Calculated properties

Q: What does SevenNet-0+D3(BJ) (machine-learned potential) give for Hf2ZrSe6 in P-3m1 ((0001) biaxial strain, ε = +1.6%) (remark: without LO-TO splitting)?
A: The highest-frequency Γ mode without LO–TO splitting is 238 1/cm.

Q: What does PBEsol give for KH2PO3S in Cm (remark: without LO-TO splitting)?
A: The highest-frequency Γ mode without LO–TO splitting is 2271 1/cm.

Task: estimate the PET-OMat-S (machine-learned potential) result for WPt in P4/mmm (uniaxial strain ε = -4.5% along [110]) (remark: without LO-TO splitting).
Answer: highest-frequency Γ mode without LO–TO splitting 161 1/cm

Q: What does PBEsol give for Ga2AlSb3 in I-4m2 ((001) biaxial strain, ε = -2%) (remark: without LO-TO splitting)?
A: The highest-frequency Γ mode without LO–TO splitting is 338 1/cm.

Task: estimate the PET-MAD-S 1.6 (machine-learned potential) result for ordered TiSi0.5Ge0.5 in C2/m ((001) biaxial strain, ε = -1.2%) (remark: without LO-TO splitting).
Answer: highest-frequency Γ mode without LO–TO splitting 371 1/cm

Q: What does EAM (force field) give for Co2PtNi in Pmmm (remark: without LO-TO splitting)?
A: The highest-frequency Γ mode without LO–TO splitting is 289 1/cm.

Q: What does Tersoff (force field) give for Ge5Si in P3m1 (at 0.5 GPa) (remark: without LO-TO splitting)?
A: The highest-frequency Γ mode without LO–TO splitting is 428 1/cm.

Q: What does PBE give for ZrO2 in P42/nmc ((001) biaxial strain, ε = -1.5%) (remark: without LO-TO splitting)?
A: The highest-frequency Γ mode without LO–TO splitting is 653 1/cm.
Experimentally, unstrained ZrO2 (tetragonal, P42/nmc) has a highest zone-centre phonon of 648 cm⁻¹ (powder, Raman spectroscopy).

Task: estimate the MACE-MPA-0 (machine-learned potential) result for spinel ZnIn2O4 (remark: without LO-TO splitting).
Answer: highest-frequency Γ mode without LO–TO splitting 557 1/cm

Task: estimate the LDA result for ordered W0.5Mo0.5STe in P-6m2 (at 6 GPa) (remark: without LO-TO splitting).
Answer: highest-frequency Γ mode without LO–TO splitting 419 1/cm

Task: estimate the MACE-MPA-0+D3(BJ) (machine-learned potential) result for SrTiO3 in P4mm (remark: without LO-TO splitting).
Answer: highest-frequency Γ mode without LO–TO splitting 540 1/cm
As measured, SrTiO3 (cubic perovskite, Pm-3m) has a highest zone-centre phonon of 546.1 cm⁻¹ (single crystal, 300 K, FTIR reflectivity).

Q: What does PET-OMat-S (machine-learned potential) give for TaNbRu5Co in Pmm2 (remark: without LO-TO splitting)?
A: The highest-frequency Γ mode without LO–TO splitting is 209 1/cm.

Q: What does SevenNet-0 (machine-learned potential) give for a sheet of WS2 (remark: without LO-TO splitting)?
A: The highest-frequency Γ mode without LO–TO splitting is 405 1/cm.

Task: estimate the r²SCAN result for TiS in P-6m2 (remark: without LO-TO splitting).
Answer: highest-frequency Γ mode without LO–TO splitting 377 1/cm

Q: What does MACE-MPA-0 (machine-learned potential) give for Cd2BiCl in R3m (remark: doubtful: it relaxed to a cell whose proportions differ from the given one's by over 8%; without LO-TO splitting)?
A: The highest-frequency Γ mode without LO–TO splitting is 144 1/cm.

Q: What does PBEsol give for SrB6 in Pm-3m (uniaxial strain ε = -1.6% along [110]) (remark: without LO-TO splitting)?
A: The highest-frequency Γ mode without LO–TO splitting is 1239 1/cm.